{"formula": "B1 HfN", "xc": "CHGNet 0.3.0 (machine-learned potential)", "mean atomic volume [Å^3/atom]": 11.6, "lab value": "volume = 11.53 Å³/atom (diffraction)"}
{"formula": "W2MoS4Se2", "sg": "No. 8", "xc": "GFN1-xTB (tight binding)", "mean atomic volume [Å^3/atom]": 17.7}